Computed values

* mercury indium selenide (#12): HSE06+D3 net spin moment 0.00 μ_B/atom
* Sr3SnGeN2 (P21/m): PBEsol D_calc 4.95 g/cm³, DOS(E_F) 0.21 per eV per atom
* CdSnF6 (#148): r2SCAN mean atomic volume 15.0 A^3/atom [measured: volume = 15.06 Å³/atom (diffraction)]
* BIO2F2 (#9): r2SCAN+D4 calculated minimum vertical gap between the valence and conduction bands 2.65 eV
* KNaO (P4/nmm): r2SCAN ε_∞ 2.90
* Na3H3Se2S (#11): HSE06 calculated minimum vertical gap between the valence and conduction bands 3.78 eV
* KSr2Cu2Br2 (#187): r2SCAN net spin moment 0.00 μ_B/atom
* 2H-PbI2 (P-3m1): r2SCAN+rVV10, with polar phonons by Feynman's polaron large-polaron mass m_pol (electrons) 0.506 m0, large-polaron mass m_pol (holes) 1.806 m0
* FeCoP (#62): r2SCAN degree of spin polarization of the current 50 %, lowest intraband plasma frequency over all polarization directions 2.17 eV, ω_p (maximum over directions) 2.33 eV, ρ_0λ 33.0 10⁻¹⁶ Ω m², resistivity × electron MFP, best axis 25.1 10⁻¹⁶ Ω m², resistivity scaling figure of merit ρ_0 × λ (worst axis) 47.1 10⁻¹⁶ Ω m²
* AlB2-type tungsten diboride: r2SCAN D_calc 13.00 g/cm³, energy above the convex hull of competing phases 319 meV atom⁻¹, E_coh 6.83 eV atom⁻¹, DOS(E_F) 0.43 per eV per atom [measured: WB2 (hexagonal): density = 12.75 g/cm³]
* K2NaGaP2 (Ibam): HSE06 calculated minimum vertical gap between the valence and conduction bands 2.25 eV
* CoCuSi4 (#166): PBEsol D_calc 4.87 g/cm³, DOS(E_F) 0.27 per eV per atom